Task: estimate the DFT (PBEsol) result for the (100) tetragonal CaSc2CO2 surface [I4/mmm, No. 139] (film thickness 3.9 Å).
Answer: calculated smallest valence-to-conduction band gap at the same k-point 0.575 eV

Task: estimate the HSE06@PBE result for the (001) surface of HfNF [P-1] (15.9 Å film).
Answer: calculated smallest valence-to-conduction band gap at the same k-point 3.326 eV

Task: estimate the DFT (PBEsol) result for a two-dimensional structure of α-lead(II) oxide [P4/nmm, No. 129] (2 monolayers).
Answer: calculated smallest valence-to-conduction band gap at the same k-point 2.051 eV
In experiments on bulk PbO (P4/nmm), the smallest direct gap is 2.84 eV (300 K, optical absorption).

Q: What does optB88-vdW give for the (010) orthorhombic yttrium scandium indium nitride YSc3InN5 surface [Imm2, No. 44] (film thickness 6.9 Å)?
A: The calculated smallest valence-to-conduction band gap at the same k-point is 0.891 eV.

Q: What does PBE+D3 give for monoclinic BiSbTe3 [P2/m, No. 10]?
A: The calculated smallest valence-to-conduction band gap at the same k-point is 0.315 eV.

Q: What does HSEsol give for a two-dimensional structure of orthorhombic Mo2SSe3 [Pmn2_1, No. 31] (1 layer thick)?
A: The calculated smallest valence-to-conduction band gap at the same k-point is 1.974 eV.

Task: estimate the HSE06@PBE result for the (11-20) CuPt-ordered GaAlAs2 surface (film thickness 4.1 Å).
Answer: calculated smallest valence-to-conduction band gap at the same k-point 2.536 eV

Task: estimate the DFT (PBEsol) result for the (0001) rhombohedral gallium aluminum oxide GaAlO3 surface [R-3, No. 148] (film thickness 4.4 Å).
Answer: calculated smallest valence-to-conduction band gap at the same k-point 2.827 eV
Experimentally, GaAlO3 (alloy, R-3c) has a band gap of 6.45 eV (film, XPS energy-loss onset).

Task: estimate the HSE06@PBE result for the (11-20) trigonal Al2PAs surface [P3m1, No. 156] (film thickness 7.8 Å).
Answer: calculated smallest valence-to-conduction band gap at the same k-point 2.486 eV

Q: What does HSE06 hybrid DFT give for the (001) surface of GeSi2N4 [P21/m] (13.6 Å film)?
A: The calculated smallest valence-to-conduction band gap at the same k-point is 2.665 eV.

Task: estimate the HSE06@PBE result for the (11-20) surface of MgZnTe2 [P3m1] (6.6 Å film).
Answer: calculated smallest valence-to-conduction band gap at the same k-point 3.156 eV

Task: estimate the DFT (PBE) result for the (010) orthorhombic lithium gold sulfide Li3AuS2 surface [Ibam, No. 72] (film thickness 5.6 Å).
Answer: calculated smallest valence-to-conduction band gap at the same k-point 2.446 eV

Task: estimate the optB88-vdW result for a two-dimensional structure of alpha-tin monoxide (2 monolayers).
Answer: calculated smallest valence-to-conduction band gap at the same k-point 2.413 eV
In experiments on bulk SnO (P4/nmm), the smallest direct gap is 2.5 eV.

Q: What does HSE06 hybrid DFT give for the (010) monoclinic Sb2SeTe2 surface [Pm, No. 6] (film thickness 14.7 Å)?
A: The calculated smallest valence-to-conduction band gap at the same k-point is 0.790 eV.
Experimentally, bulk Sb2SeTe2 (alloy, R-3m) has a band gap of 0.42 eV (98 K, FTIR).

Task: estimate the DFT-LDA result for AlBAs2 [R3m].
Answer: calculated smallest valence-to-conduction band gap at the same k-point 0.664 eV

Q: What does WC give for the (001) face of monoclinic HZO (HfZrO4) [P2_1, No. 4] (film thickness 15.6 Å)?
A: The calculated smallest valence-to-conduction band gap at the same k-point is 3.405 eV.